compound; symmetry; functional; volume [Å^3/atom]; observed
trigonal Rb3Sb2Br9; P-3m1, trigonal; AM05; 38.4; volume 37.89 Å³/atom (diffraction)
monoclinic GaBr3 (gallium tribromide); P2_1/c, monoclinic; r2SCAN+rVV10; 31.6; volume 32.76 Å³/atom (diffraction)
cubic YCu intermetallic; Pm-3m, cubic; r2SCAN0; 21.1; -
RbCoF3; Pm-3m; B3LYP; 14.6; -